Calculated properties

According to SevenNet-0 (machine-learned potential), NaInTe₂ [I4/mcm, No. 140] (pressurized to 1 GPa) has a cell volume per atom of 31 Å³ per atom. When NaInTe2 (I4/mcm) at ambient pressure is measured, the volume is 31.53 Å³/atom (diffraction).